1. InGaAl2Sb4 [No. 8], (0 1 0) facet, slab thickness = 4.4 Å: HSE06 ionization energy 5.40 eV
2. bismuth oxysulphide (Bi2O2S) [No. 139], (1 0 0) facet, slab thickness = 3.8 Å: HSE03 ionization energy 5.42 eV
3. Si4H, sheet, with Br for the outermost H: r2SCAN ionization energy 5.53 eV
4. WSSe [No. 160], two-dimensional structure, 2-layer-thick film: PBE0@PBE (remark: doubtful) ionization energy 6.21 eV
5. 3R-MoS2 [R3m], sheet, 4 layers: LDA (remark: doubtful) ionization energy 5.29 eV [experimental value: MoS2 (2H monolayer, P63/mmc): ionisation energy = 6.02 eV (monolayer, UPS)]
6. SnGeO4 [Pmn21], (100) surface, 9.3 Å film: HSE06 ionization energy 7.93 eV
7. AlYO3 [No. 156], (11-20) facet, slab thickness = 5.0 Å: HSE06@PBE ionization energy 7.34 eV
8. epsilon-molybdic anhydride, two-dimensional structure, thickness 1 layer: HSE06@PBE ionization energy 9.57 eV [experimental value: MoO3 (Pnma): ionisation energy = 9.5 eV]